Calculated properties

Compound	Symmetry	System	Theory	Remark	Result	experiment
CdMnI4	C2/m	-	r2SCAN+rVV10	-	energy of formation -0.75 eV per atom	-
BaAgP	P63/mmc	-	r2SCAN+rVV10	-	volume 25.7 Å³ per atom	volume 25.76 Å³/atom (diffraction)
ZrTa5C5	Cm, monoclinic	-	r2SCAN meta-GGA	-	energy of formation -0.79 eV per atom	-
Sr2Pt5Cu5	Cmmm	slab: large	RPBE	−0.82 eV on another face	adsorption energy of O by RPBE -0.53 eV	-
Ag2HfF6	P-62m, hexagonal	-	HSE06 hybrid DFT	-	computed least direct gap 4.59 eV; computed band gap with spin-orbit coupling 4.34 eV	-
Ba2LuAuO4	P4/mmm, tetragonal	-	r2SCAN meta-GGA	-	density 7.61 g/cm³; energy above competing phases 4 meV/atom; cohesive energy 5.57 eV/atom	-
iron orthosilicate	Pnma, orthorhombic	-	HSE06 hybrid DFT	-	net moment 0.00 μB per atom	-
GaSb2Te	P4/mmm, tetragonal	-	r2SCAN+rVV10	-	volume 27.3 Å³ per atom	-
Ba2PbTeO6	C2/m	-	HSE06 hybrid DFT	-	volume 16.2 Å³ per atom	-
Ca3CoC4	C2/m	-	r2SCAN meta-GGA	-	net moment 0.00 μB per atom	-
CaInI3	Cmcm	-	HSE06 hybrid DFT	-	computed band gap 3.52 eV	-
ZrBeSi	P63/mmc	-	DFT (PBEsol)	-	energy of formation -0.80 eV per atom	-
Cs8In2O7	P2_1/c, monoclinic	-	r2SCAN meta-GGA	-	bulk modulus 31 GPa	-
CaRuO4	Pbcn, orthorhombic	(010) slab	r2SCAN meta-GGA	-	adsorption energy of H by r2SCAN -0.55 eV	-
La2NCl	R-3m, rhombohedral	-	r2SCAN meta-GGA	-	density 6.17 g/cm³; energy above competing phases -36 meV/atom; cohesive energy 5.34 eV/atom; states at Fermi level 0.26 per eV per atom	-
CaTm2Se4	Pnma, orthorhombic	(001) slab	the study of adsorption in HSE06 (starting from r2SCAN's structures)	-	adsorption energy of O by HSE06 0.89 eV; adsorption energy of S by HSE06 0.27 eV; adsorption energy of O less that of S by HSE06 0.62 eV	-
AuCdSb	F-43m, cubic	-	r2SCAN meta-GGA	-	volume 24.0 Å³ per atom	-
CoZnSb2	P-3m1, trigonal	-	r2SCAN meta-GGA	-	bulk modulus 93 GPa	-
Gd2AgSi3	Imm2, orthorhombic	-	r2SCAN+rVV10	-	net moment 0.00 μB per atom	-
PtGeSe	Pca2_1, orthorhombic	-	r2SCAN meta-GGA	-	bulk modulus 134 GPa	-
cubic Laves phase NdIr2	-	-	DFT (PBEsol)	-	density 16.02 g/cm³; energy above competing phases -145 meV/atom; states at Fermi level 0.47 per eV per atom	-
Cu6VWSe8	F-43m	-	r2SCAN+rVV10	-	net moment 0.06 μB per atom	-
Ni2SiO4	Pnma	neutral O vacancy	r2SCAN meta-GGA	-	change of the net moment by a vacancy 0.00 μB	-
Sc2ZnN	P4/nmm, tetragonal	-	r2SCAN meta-GGA	-	density 4.67 g/cm³; energy above competing phases 152 meV/atom; cohesive energy 4.72 eV/atom; states at Fermi level 0.35 per eV per atom	-